DFT results

K2GeF6 (potassium hexafluorogermanate) in #164, +0.5% strain applied along the [0001] axis / PBEsol / mean transverse strain ε_trans -0.082 %
Au6SbAsO8 in #195, in the Ag6SbAsO8 lattice / SCAN / DOS within ~0.4 eV of EF 0.409 states/eV per atom
ordered In0.125Ga0.5Al0.375N in #8, +3% strain applied along the [001] axis / r2SCAN (remark: doubtful) / hole effective mass mh* harmonically averaged over directions 0.685 m₀
MoSeTe in R3m, +1% biaxial strain in the (0001) plane / GW (G₀W₀@PBE) / theoretical band gap 0.76 eV
ordered TiTa1.5Nb1.5C2 in #156, -1% strain applied along the [0001] axis / optB88-vdW / atomic volume 13.8 A^3/atom
WReMoNbS8 in #25, +1% (010) biaxial strain / r²SCAN+D3(BJ) / lattice parameter a 3.269 Å / lattice parameter b 11.95 Å / lattice parameter c 5.603 Å / crystallographic density Dx 6.187 g/cm³ / average distance from each atom to its closest neighbor 2.408 Å / shortest W nearest-neighbour distance 2.418 Å
ordered HgS0.6Se0.4 in #119 / LDA (remark: without LO-TO splitting) / highest-frequency Γ mode without LO–TO splitting 268 cm-1
Ta3GeO8 in I-42m / r2SCAN (remark: doubtful) / DOS within ~0.4 eV of EF 0.329 states/eV per atom
Heusler InMnNi2 / WC / atomic volume 13.3 A^3/atom [experimental value: volume 13.96 Å³/atom (diffraction)]
ordered Zr0.5Ti0.5N in #166, (0001)-plane biaxial strain: +2%, cell clamped out of plane / PET-OMat-S (machine-learned potential) / energy difference ΔE with respect to the unstrained lattice 14.53 meV/atom / avg. in-plane stress (+ = tension) 10.23 GPa
CuPt-ordered Ga0.5Al0.5As / TPSS / theoretical smallest valence-to-conduction band gap at the same k-point 0.983 eV
HgCd3Mg2Te6 in #8, +3% (100) biaxial strain / MACE-MPA-0 (machine-learned potential) / energy difference ΔE with respect to the unstrained lattice 6.610 meV/atom / avg. in-plane stress (+ = tension) 0.980 GPa
Hf2TiSiO8 in Cmm2 / PBE / lattice parameter a 6.545 Å / lattice parameter b 6.599 Å / lattice parameter c 6.093 Å / crystallographic density Dx 7.079 g/cm³ / average distance from each atom to its closest neighbor 1.907 Å
Pb3Sn2Si3 in #8 / r2SCAN / atomic volume 31.0 A^3/atom
PbSO4 (lead sulfate) in #31 / PBEsol (remark: doubtful) / hole effective mass mh* harmonically averaged over directions 0.787 m₀
ordered CaMg1.75Zn0.25 in #38, (001)-plane biaxial strain: +2%, cell clamped out of plane / PBEsol / DOS within ~0.4 eV of EF 0.675 states/eV per atom / avg. in-plane stress (+ = tension) 1.441 GPa
Cu3MgO4 in #215 / MACE-MPA-0 (machine-learned potential) / E_f -1.07 eV per atom
zinc-blende GaN in F-43m / LDA / atomic volume 11.1 A^3/atom [experimental value: GaN (P63mc): volume 11.52 Å³/atom (diffraction)]
NbTaO5 in #63 / r2SCAN / CBM effective mass 0.43 m₀
MoZrNb2O8 in #25 / PET-OMat-S (machine-learned potential) (remark: without LO-TO splitting) / highest-frequency Γ mode without LO–TO splitting 630 cm-1
ordered W0.75Mo0.25O3 in #25, +0.8% strain applied along the [010] axis / PET-OMAD-S (machine-learned potential) / atomic volume 14.0 A^3/atom
lautite (CuAsS), (001)-plane biaxial strain: +2.25%, cell clamped out of plane / PBEsol / average distance from each atom to its closest neighbor 2.294 Å / shortest S nearest-neighbour distance 2.289 Å / longest S–neighbour distance in the first coordination sphere 2.303 Å
NbNO5 in P4/nmm / MACE-MPA-0 (machine-learned potential) (remark: without LO-TO splitting) / highest-frequency Γ mode without LO–TO splitting 977 cm-1
NbVO4 in #7, +0.8% (001) biaxial strain / PBEsol / total magnetic moment per atom 0.33 Bohr magnetons per atom
ordered CsAl0.5Ga0.5S2 in #5, -1.2% (001) biaxial strain / r2SCAN / theoretical smallest valence-to-conduction band gap at the same k-point 3.852 eV
Hf2PbBaO6 in #123, sheared by +3.6% between the [100] and [001] axes / r2SCAN / energy difference ΔE with respect to the unstrained lattice 5.027 meV/atom / shear component of the stress tensor 3.152 GPa
Zn5HgS3Te3 in P3m1 / B3LYP / theoretical smallest valence-to-conduction band gap at the same k-point 1.280 eV
CuPt-ordered In0.5Ga0.5Sb in #160, +2% strain applied along the [11-20] axis / PBE (remark: doubtful: it includes the strain energy of another functional's geometry) / energy difference ΔE with respect to the unstrained lattice -1.740 meV/atom
CoAl5 in R-3c / PBEsol / second-order elastic constant C33 153.8 GPa / second-order elastic constant C44 8.29 GPa
wurtzite indium phosphide in #186 / PBEsol / softest optical mode frequency at q = 0 (negative if unstable) 50.16 cm-1
ordered Mo0.5W0.5O3 in #38, -1.6% (001) biaxial strain / PBEsol (remark: doubtful: the result may have an error that comes from the set-up or the analysis) / CBM effective mass 0.46 m₀
Mg4S2SeTe in P3m1 / r2SCAN / theoretical smallest valence-to-conduction band gap at the same k-point 2.058 eV